First-principles data

MgZnTe2 in Pmn2_1, no. 31 ([100] axis strained uniaxially by +3%) was studied in PET-MAD-S 1.6+D3(BJ) (machine-learned potential), where its volume per atom equals 31 A^3/atom.
Zr4TaN4 in I4/m, no. 87 was studied in BEEF-vdW, where its volume per atom equals 13 A^3/atom.
CoPtAgAl3 in I4/mmm, no. 139 was studied in PET-OMat-S (machine-learned potential), where its volume per atom equals 14 A^3/atom.
In5PAs4 in Imm2, no. 44 (+1.5% equibiaxial strain in (100)) was studied in GFN1-xTB (tight binding), where its volume per atom equals 28 A^3/atom.
Within SevenNet-0 (machine-learned potential), Sr2Pd4ZnPb3 in P-4m2, no. 115 is found to have a volume per atom of 25 A^3/atom.
As measured, unstrained Al2SiO5 (P-1) has a volume of 9.17 Å³/atom (298 K, diffraction). kyanite (Al2SiO5) in P-1 (-3.6% biaxial strain in the (100) plane) was studied in r²SCAN, where its volume per atom equals 9 A^3/atom.
V3GeN2 in P63/mmc was studied in r²SCAN (remark: doubtful: a missing or small moment may come from starting with too little spin, or none), where its volume per atom equals 11 A^3/atom.
Within PBEsol, Ti3MnPt12 in Im-3m is found to have a volume per atom of 15 A^3/atom.
Within HSE06+D3, Zr2Sn2S5Se3 in P3m1, no. 156 (at 4 gigapascals) is found to have a volume per atom of 22 A^3/atom.
Within MACE-MPA-0 (machine-learned potential), UIrSi in Pnma (+0.5% biaxial strain in the (001) plane) is found to have a volume per atom of 18 A^3/atom.
double perovskite Sr2AlNbO6 (-1.5% equibiaxial strain in (001)) was studied in HSE06, where its volume per atom equals 12 A^3/atom.
CdCu4S5 in I-4, no. 82 was studied in r²SCAN, where its volume per atom equals 19 A^3/atom.
Mg2ScVO6 in R3 was studied in SevenNet-l3i5 (machine-learned potential), where its volume per atom equals 11 A^3/atom.
AuPd4 in I4/mmm was studied in EAM (force field), where its volume per atom equals 15 A^3/atom.
Cs2ReF6 in P-3m1 (-1.5% biaxial strain in the (0001) plane) was studied in r²SCAN, where its volume per atom equals 19 A^3/atom.
Within r²SCAN, La4Pt2Pd2As3P in C2, no. 5 (+2% equibiaxial strain in (001)) is found to have a volume per atom of 23 A^3/atom.